LaBiV2O8 (space group No. 119); r2SCAN; high-frequency dielectric constant 4.59; ε_ion 39.8; optical index n 2.14; birefringence Δn 0.268; reflectance in the transparent region below the gap 0.132; electronic contribution to the polarizability 23.1 Å³ per formula unit
ZnGa2SeS3 (space group No. 1); HSE06; high-frequency dielectric constant 5.54; optical index n 2.35; birefringence Δn 0.031; reflectance in the transparent region below the gap 0.163; electronic contribution to the polarizability 21.9 Å³ per formula unit
HoBi2O4Br (space group No. 123); HSE06; high-frequency dielectric constant 5.13; optical index n 2.26; birefringence Δn 0.154; reflectance in the transparent region below the gap 0.150; electronic contribution to the polarizability 19.1 Å³ per formula unit
KNaNbOF5 (space group No. 129); HSE06; high-frequency dielectric constant 1.99; optical index n 1.41; birefringence Δn 0.055; reflectance in the transparent region below the gap 0.029; electronic contribution to the polarizability 8.83 Å³ per formula unit
hexagonal Tb(OH)3 (space group P63/m); r2SCAN; high-frequency dielectric constant 3.16; optical index n 1.78; birefringence Δn 0.056; reflectance in the transparent region below the gap 0.078; electronic contribution to the polarizability 6.06 Å³ per formula unit; ωLO,max 3804 cm-1
MgCdTeSe (space group No. 160); r2SCAN and r2SCAN+rVV10; high-frequency dielectric constant 5.75; ε_ion 2.76; optical index n 2.40; birefringence Δn 0.035; reflectance in the transparent region below the gap 0.169; electronic contribution to the polarizability 17.8 Å³ per formula unit
Pb3TiO6 (space group No. 36); HSE06; high-frequency dielectric constant 5.34; optical index n 2.31; birefringence Δn 0.015; reflectance in the transparent region below the gap 0.157; electronic contribution to the polarizability 21.9 Å³ per formula unit
KCoAu3(CN)6 (space group No. 149); HSE06; high-frequency dielectric constant 3.34; optical index n 1.83; birefringence Δn 0.001; reflectance in the transparent region below the gap 0.086; electronic contribution to the polarizability 32.6 Å³ per formula unit
Cs2SrP2O7 (space group C2/c); HSE06; high-frequency dielectric constant 2.57; optical index n 1.60; birefringence Δn 0.030; reflectance in the transparent region below the gap 0.054; electronic contribution to the polarizability 17.1 Å³ per formula unit
Cs2CaF4 (space group No. 139); HSE06; high-frequency dielectric constant 2.18; optical index n 1.48; birefringence Δn 0.005; reflectance in the transparent region below the gap 0.037; electronic contribution to the polarizability 10.1 Å³ per formula unit
AgP3Se6 (space group No. 5); HSE06; high-frequency dielectric constant 9.20; optical index n 3.03; birefringence Δn 0.893; reflectance in the transparent region below the gap 0.254; electronic contribution to the polarizability 41.8 Å³ per formula unit
dicesium uranyl tetrachloride (Cs2UO2Cl4) (space group No. 12); HSE06; high-frequency dielectric constant 2.77; optical index n 1.66; birefringence Δn 0.088; reflectance in the transparent region below the gap 0.062; electronic contribution to the polarizability 22.6 Å³ per formula unit [lab value: refractive index = 1.674 (at 589 nm, middle principal value)]
BaNdCuO2(BO3) (space group P4bm); HSE06; high-frequency dielectric constant 4.03; optical index n 2.01; birefringence Δn 0.139; reflectance in the transparent region below the gap 0.112; electronic contribution to the polarizability 13.7 Å³ per formula unit
SrCuScTeSe2 (space group Cmcm); r2SCAN and r2SCAN+rVV10; high-frequency dielectric constant 8.20; ε_ion 11.0; optical index n 2.86; birefringence Δn 0.486; reflectance in the transparent region below the gap 0.233; electronic contribution to the polarizability 24.9 Å³ per formula unit
Y2MnSbO7 (space group No. 74); r2SCAN+U and HSE06; high-frequency dielectric constant 4.24; ε_ion 13.7; optical index n 2.06; birefringence Δn 0.156; reflectance in the transparent region below the gap 0.120; electronic contribution to the polarizability 16.6 Å³ per formula unit
Ba4SnF10 (space group No. 87); r2SCAN (remark: has imaginary modes); high-frequency dielectric constant 2.50; optical index n 1.58; birefringence Δn 0.002; reflectance in the transparent region below the gap 0.051; electronic contribution to the polarizability 22.8 Å³ per formula unit; ωLO,max 341 cm-1
Ge3N4 (space group I-43d); r2SCAN; high-frequency dielectric constant 5.31; ε_ion 5.81; optical index n 2.30; birefringence Δn 0.000; reflectance in the transparent region below the gap 0.156; electronic contribution to the polarizability 11.1 Å³ per formula unit [lab value: Ge3N4 (Fd-3m): refractive index = 2.4 (Brillouin scattering combined with laser ultrasonics)]
InGaF6 (space group No. 148); HSE06; high-frequency dielectric constant 2.17; optical index n 1.47; birefringence Δn 0.011; reflectance in the transparent region below the gap 0.037; electronic contribution to the polarizability 6.95 Å³ per formula unit
α-VO(TeO3); HSE06; high-frequency dielectric constant 4.92; optical index n 2.22; birefringence Δn 0.155; reflectance in the transparent region below the gap 0.143; electronic contribution to the polarizability 10.4 Å³ per formula unit
Sr3SnS4 (space group I4/mmm); HSE06; high-frequency dielectric constant 7.05; optical index n 2.66; birefringence Δn 0.448; reflectance in the transparent region below the gap 0.205; electronic contribution to the polarizability 33.9 Å³ per formula unit
SnWF5 (space group C2/c); HSE06; high-frequency dielectric constant 2.98; optical index n 1.73; birefringence Δn 0.087; reflectance in the transparent region below the gap 0.071; electronic contribution to the polarizability 10.0 Å³ per formula unit
zinc-blende manganese telluride; r2SCAN+rVV10 and PBEsol+U; high-frequency dielectric constant 6.75; ε_ion 1.95; optical index n 2.60; birefringence Δn 0.000; reflectance in the transparent region below the gap 0.197; electronic contribution to the polarizability 9.68 Å³ per formula unit [lab value: MnTe (P63/mmc): refractive index = 3.26 (at 589 nm); MnTe (hexagonal, P63/mmc): electronic permittivity = 11.5 (single crystal, 300 K, unpolarised light, Kramers-Kronig of IR reflectance)]
K2MnF5·H2O (space group No. 11); r2SCAN+U and HSE06; high-frequency dielectric constant 2.07; ε_ion 3.81; optical index n 1.44; birefringence Δn 0.009; reflectance in the transparent region below the gap 0.033; electronic contribution to the polarizability 9.23 Å³ per formula unit [lab value: refractive index = 1.412 (single crystal, at 486 nm, least principal value)]
KPrP4O12 (space group No. 4); HSE06; high-frequency dielectric constant 2.49; optical index n 1.58; birefringence Δn 0.016; reflectance in the transparent region below the gap 0.050; electronic contribution to the polarizability 19.9 Å³ per formula unit
MnSe2O5 (space group No. 60); HSE06; high-frequency dielectric constant 3.49; optical index n 1.87; birefringence Δn 0.061; reflectance in the transparent region below the gap 0.092; electronic contribution to the polarizability 12.5 Å³ per formula unit
Ba2SnS4 (space group No. 40); HSE06; high-frequency dielectric constant 4.57; optical index n 2.14; birefringence Δn 0.082; reflectance in the transparent region below the gap 0.132; electronic contribution to the polarizability 27.2 Å³ per formula unit
strontium thioaluminate (SrAl2S4) (space group No. 66); r2SCAN; high-frequency dielectric constant 4.21; ε_ion 3.78; optical index n 2.05; birefringence Δn 0.100; reflectance in the transparent region below the gap 0.119; electronic contribution to the polarizability 20.4 Å³ per formula unit
SrLa3MgAlO8 (space group No. 38); HSE06; high-frequency dielectric constant 4.02; optical index n 2.01; birefringence Δn 0.060; reflectance in the transparent region below the gap 0.112; electronic contribution to the polarizability 22.1 Å³ per formula unit
CsMo2O2(PO4)(P2O7) (space group P2/c); HSE06; high-frequency dielectric constant 2.88; optical index n 1.70; birefringence Δn 0.095; reflectance in the transparent region below the gap 0.067; electronic contribution to the polarizability 26.5 Å³ per formula unit
Co3(C2O4)(SeO3)2 (space group No. 12); HSE06; high-frequency dielectric constant 3.25; optical index n 1.80; birefringence Δn 0.149; reflectance in the transparent region below the gap 0.082; electronic contribution to the polarizability 21.4 Å³ per formula unit
Mg(VO)2(PO4)2 (space group No. 14); r2SCAN+U and HSE06; high-frequency dielectric constant 3.37; ε_ion 5.29; optical index n 1.84; birefringence Δn 0.181; reflectance in the transparent region below the gap 0.087; electronic contribution to the polarizability 18.0 Å³ per formula unit
ZnMnCr4S8 (space group No. 216); HSE06; high-frequency dielectric constant 7.36; optical index n 2.71; birefringence Δn 0.000; reflectance in the transparent region below the gap 0.213; electronic contribution to the polarizability 41.1 Å³ per formula unit